Calculated properties

r²SCAN run on Mg2CdZnO4 in #121 (remark: without LO-TO splitting) finished: highest Γ-point phonon frequency = 532 1/cm
LDA run on InSiS3 in #162, ε_biax = +0.5% in the (0001) plane (remark: without LO-TO splitting) finished: highest Γ-point phonon frequency = 573 1/cm
PET-OMAD-S+D3(BJ) (machine-learned potential) run on Ag2ZnSnS4 in I-42m finished: softest optical mode frequency at q = 0 (negative if unstable) = 44.41 1/cm
PBEsol run on rhombohedral perovskite potassium niobate (remark: without LO-TO splitting) finished: highest Γ-point phonon frequency = 568 1/cm [measured: highest zone-centre phonon 600 cm⁻¹ (A1(TO) frequency)]
r2SCAN+D3(BJ) run on chalcopyrite copper gallium diselenide, ε_biax = +2.25% in the (110) plane finished: average volume per atom = 22.1 Å^3/atom [measured: unstrained CuGaSe2 (I-42d): volume 21.76 Å³/atom (293 K, diffraction)]
LDA run on Al7P4As3 in R3m finished: formation enthalpy = -0.57 eV/atom
HSE06 run on TiMo3 in #71 finished: formation enthalpy = -0.12 eV/atom
PBEsol+DMFT run on TaCo3 in #69 finished: long-time d-shell moment in the paramagnet (maximum over sites) = 0.442 μ_B, maximum equal-time d-shell moment = 1.492 μ_B, ratio of the quasiparticle effective mass to the band mass = 1.689
MS-PBEl run on Mg4VPAs6 in Cm finished: average volume per atom = 25.3 Å^3/atom
PBEsol run on YNi2Si2 in #139, +2% equibiaxial strain in (110), other strain components zero finished: calculated VBM–CBM gap = 0.00 eV
HISS run on HfSeH2 in #160 finished: softest optical mode frequency at q = 0 (negative if unstable) = 180.7 1/cm
r²SCAN run on half-Heusler MnCoTe, uniaxial strain ∥ [111]: +3% finished: softest optical mode frequency at q = 0 (negative if unstable) = 175.6 1/cm
SevenNet-0+D3(BJ) (machine-learned potential) run on chalcopyrite ZnSiSb2, ε_biax = +1% in the (100) plane finished: average volume per atom = 27.3 Å^3/atom
PET-MAD-S 1.6 (machine-learned potential) run on Mo2RhCo in #47, under uniaxial strain of +3.6% in the [001] direction, other dimensions fixed (remark: without LO-TO splitting) finished: highest Γ-point phonon frequency = 222 1/cm
PET-MAD-S 1.6 (machine-learned potential) run on Ti8MgCd3 in #12 finished: formation enthalpy = -0.08 eV/atom
PBE0 run on Al2SiS in #122, uniaxial strain ∥ [100]: +1% finished: calculated VBM–CBM gap = 2.40 eV